DFT results

DFT (r2SCAN) gives the (11-20) surface of BaGaGeH in P3m1 (8.6 Å film) a theoretical bandgap of 0.7 eV. r2SCAN+SOC gives the (11-20) surface of cesium lead fluoride Cs₂PbF₆ in P-3m1, no. 164 (12.8 Å film) a specific surface energy of 0.3 J m-2. hybrid DFT (HSE06) predicts that BaCuBSe₃ in C2/m, no. 12 has a theoretical min. direct gap of 1.527 eV and a hole effective mass (harmonic mean over directions) of 0.567 m_e. MACE-MPA-0 (machine-learned potential) gives the neutral Mn vacancy in RbMnCl₂Br in I4/mcm, no. 140 (40-atom cell, from the pure elements) an E_f of 0.9 eV. DFT (PBEsol) predicts that HfZrCGe in P-6m2 has a DOS near EF (about ±0.4 eV) of 0.349 states/eV per atom. hybrid DFT (HSE06) gives the (100) surface of beryllium zinc selenide BeZnSe₂ in Pmn2₁, no. 31 (9.5 Å film) a theoretical min. direct gap of 3.316 eV. DFT (PBEsol) predicts that the (010) surface of tristrontium diarsenide in Immm, no. 71 (6.0 Å film) has an E_vac − E_VBM of 3.0 eV. DFT (PBEsol) gives the (100) surface of barium calcium telluride BaCaTe₄ in P4/nbm, no. 125 (13.8 Å film) a theoretical min. direct gap of 1.026 eV. mBEEF gives the neutral Mo vacancy (site 1 of 3) in Mo₇Cr intermetallic in R-3m, no. 166 (32-atom cell, Cr-rich) (remark: doubtful: it includes the strain energy of another functional's geometry) an E_f of 3.2 eV. SG4 gives the (100) surface of CuSn2 in Pnma (5.3 Å film) (remark: doubtful: it includes the strain energy of another functional's geometry) a specific surface energy of 0.6 J m-2. DFT (r2SCAN) gives the (10-11) surface of V₂Ru intermetallic in P-3m1, no. 164 (10.7 Å film) a specific surface energy of 3.2 J m-2. DFT (PBEsol) predicts that LaPtNiAl intermetallic in R3m, no. 160 has a DOS near EF (about ±0.4 eV) of 0.571 states/eV per atom. DFT (r2SCAN) gives the neutral Cs vacancy in Dion–Jacobson CsBiNb₂O₇ (44-atom cell) a mean radial displacement of the defect's first coordination shell (positive outward) of 0.129 Å and a maximum displacement of a host atom from its unrelaxed position of 0.196 Å. MGGAC predicts that the (10-11) surface of Ta₂Mo₅ intermetallic in R-3m, no. 166 (3.8 Å film) has a DOS near EF (about ±0.2 eV) of 1.159 states/eV per atom. As measured, CaO (Fm-3m) has a volume of 13.97 Å³/atom (293 K, diffraction). DFT (PBEsol) gives burnt lime in P6₃/mmc, no. 194 a volume of 16 Å^3/atom. r2SCAN+rVV10 predicts that Ba substituting for Cs in cesium silver fluoride Cs₂AgF₅ in P4/mmm, no. 123 (12.5% Ba) (remark: doubtful: the cells may be in different spin or electronic states, so their differences needn't come from the stated change) has a total spin moment per cell of 5 μ_B and a highest spin moment of any atom of 0.638 μ_B. vdW-DF-cx gives Ca2In3 in Fdd2 a DOS near EF (about ±0.4 eV) of 0.479 states/eV per atom. DFT (r2SCAN) predicts that Eu substituting for La in rhombohedral perovskite lanthanum gallium oxide (12.5% Eu) has a total spin moment per cell of 6 μ_B and a highest spin moment of any atom of 6.123 μ_B. DFT (LDA) predicts that HgB₂C₈N₈ in P-3m1, no. 164 has a volume of 16 Å^3/atom. DFT (r2SCAN) gives the neutral Si vacancy in magnesium palladium silicide Mg₂Pd₃Si in R-3m, no. 166 (24-atom cell) a DOS near EF (about ±0.4 eV) of 0.323 states/eV per atom. DFT (r2SCAN) predicts that Se substituting for Al in Sr2AlNbO6 in Fm-3m (1 in 4) has a theoretical width of the largest electronic gap close to EF of 2.843 eV and a theoretical ε(lowest unoccupied) − ε(highest occupied) of 0.000 eV. MACE-MPA-0 (machine-learned potential) gives the neutral Ge vacancy (site 2 of 3) in Sn₂Ge₃SSe₄ in Cm, no. 8 (30-atom cell, from the pure elements) an E_f of -0.1 eV. hybrid DFT (HSE06) gives W substituting for Sc in NiAs-type scandium monotelluride (12.5% W) a DOS near EF (about ±0.4 eV) of 0.503 states/eV per atom. r2SCAN+D3(BJ) predicts that the neutral Mo vacancy (site 4 of 5) in WMo₈Pt₃ intermetallic in P2/m, no. 10 (24-atom cell) has a DOS near EF (about ±0.4 eV) of 0.850 states/eV per atom. hybrid DFT (HSE06) gives the (001) surface of hafnium iron germanide HfFeGe in P4/nmm, no. 129 (6.2 Å film) an E_vac − E_VBM of 3.8 eV. DFT (PBEsol) gives the (110) surface of HgPb2Br4 in C2/m (8.4 Å film) a theoretical bandgap of 2.4 eV. hybrid DFT (HSE06) predicts that the (0001) surface of Sc₃Rh₂ intermetallic in P-3m1, no. 164 (5.5 Å film) has a DOS near EF (about ±0.2 eV) of 0.471 states/eV per atom. vdW-DF2 gives the (11-20) surface of strontium gold phosphide SrAuP in P-6m2, no. 187 (8.5 Å film) (remark: doubtful: it includes the strain energy of another functional's geometry) a specific surface energy of 0.8 J m-2. rev-vdW-DF2 predicts that the (11-20) surface of calcium mercury bromide CaHgBr₂ in R-3m, no. 166 (18.7 Å film) (remark: doubtful: the result may owe much to the strain of another method's geometry) has an E_vac − E_VBM of 4.4 eV. hybrid DFT (HSE06) predicts that the (010) surface of scandium iron silicide Sc₂FeSi₂ in C2/m, no. 12 (5.9 Å film) has a total magnetic moment per atom of 0.5 μB per atom. DFT (r2SCAN) gives the (110) surface of Sc₈C₂O in C2/m, no. 12 (16.8 Å film) an average nearest-neighbour interatomic distance of 2.210 Å, a film thickness (nucleus to nucleus) of 15.68 Å and a smallest interatomic separation of 2.116 Å. DFT (r2SCAN) predicts that the (11-20) surface of Ru₂IrCo intermetallic in P-6m2, no. 187 (6.7 Å film) has a specific surface energy of 3.0 J m-2.